(NH4)2C8O4F4 (C2/m): theory against experiment

Volume
- calculated, r²SCAN+rVV10: 8.79 Å³/atom
- lab: 9.36 Å³/atom (293 K, diffraction)